Computed values

ZrNi2Si2 (space group I4/mmm), -1% biaxial strain in the (001) plane
functional: PBEsol
atomic volume: 13 A^3/atom
experiment: unstrained ZrNi2Si2 (I4/mmm): volume = 13.61 Å³/atom (diffraction)